{"formula": "chalcopyrite copper aluminum disulfide", "sg": "I-42d", "case": "+2% uniaxial deformation along [001]", "xc": "r²SCAN", "E_strained − E_unstrained [meV per atom]": 1.537, "uniaxial stress (+ tensile, − compressive) [GPa]": 1.373}
{"formula": "ZnAl2SnBi4", "sg": "I-42m", "xc": "GGA-PBEsol", "lowest optical phonon frequency at Γ (imaginary shown as negative) [cm⁻¹]": 31.01}
{"formula": "Sc3GaC", "sg": "P63/mmc", "xc": "r²SCAN", "theoretical Eg [eV]": 0.0}
{"formula": "LaNi2P2", "sg": "I4/mmm", "case": "biaxially strained by +1% in the (001) plane", "xc": "r²SCAN", "volume [Å³ per atom]": 16, "measured": "unstrained LaNi2P2 (I4/mmm): volume 15.47 Å³/atom (diffraction)"}